DFT results

Tl₃RbO₅ (Pnma)
functional: DFT (r2SCAN)
shear modulus μ: 24 GPa
Young's modulus (Y): 63 GPa

Mo₂LaRbO₈ (P4/nnc)
functional: hybrid DFT (HSE06)
E_f: -2.46 eV/atom

Cu₃Pt₂Sm(0001) (P6/mmm), slab: large
functional: DFT (r2SCAN)
adsorption energy of CO calculated with the r²SCAN functional: -1.616 eV

BaYCuTe3 (Cmcm)
functional: r²SCAN+rVV10
cell volume per atom: 31.0 Å^3/atom
measured: volume = 30.44 Å³/atom (diffraction)

Mo₂AgTmO₈(102̄) (P2/c)
functional: DFT (r2SCAN)
specific surface energy: 0.48 J/m^2

AgCa₂Sr (Cmcm)
functional: DFT (r2SCAN)
shear modulus μ: 7 GPa
Young's modulus (Y): 18 GPa

BaCaAg (P21/c)
functional: DFT (r2SCAN)
surface energy for the energetically favored orientation and termination: 0.35 J/m^2
work function of the most stable termination of the lowest-energy surface: 2.34 eV

iron diboride (Pnma)
functional: r²SCAN+rVV10
net magnetization: 0.00 μ_B/atom

rhodium diselenide(101) (Pnma)
functional: PET-MAD
E_ads(CH₄, molecular) (MLIP energies and geometries): -0.20 eV

TaTiSi (Fddd), interstitial B
functional: DFT (r2SCAN)
single-atom boron binding energy in the host: -1.25 eV
relaxation volume of one B interstitial: 7.2 Å³
ΔM_tot of the cell on adding one B atom: 0.00 Bohr magnetons

ilmenite magnesium metastannate
functional: a hybrid's calculation of manganese's light (HSE06 ΔSCF on r²SCAN+U's structure, scaled to measurement)
Mn²⁺ emission energy: 1.967 eV

V₂Ca₃O₇ (Cmc2₁)
functional: HSE06, on the structure from r²SCAN+U, of the electrons alone, at long wavelengths
birefringence Δn: 0.044
refractive index n: 2.232

ditellurium pentoxide (P2₁)
functional: r²SCAN+rVV10
E_f: -1.06 eV/atom

Ti₃Hf(404̄1) (P6/mmm)
functional: r²SCAN+rVV10
specific surface energy: 2.21 J/m^2

orthorhombic lanthanum indate (Pnma)
functional: DFT (r2SCAN)
degree of elongation of the equilibrium particle shape: 1.032
equilibrium crystal shape (ECS) flatness: 1.01
Wulff area ratio A_{hkl}/A_total for the dominant form: 59 %
area-averaged γ of the equilibrium crystal shape (ECS): 1.19 J/m^2
formation energy of a 5-nanometer particle: -2.663 eV/atom
equilibrium morphology sphericity: 0.93

Cu2CdSiTeS3 (Cm)
functional: hybrid DFT (HSE06)
calculated direct band gap: 1.84 eV
calculated electronic band gap Eg with SOC included: 1.72 eV
calculated density: 4.76 g/cm^3
energy above the lowest-energy combination of other phases: 47 meV/atom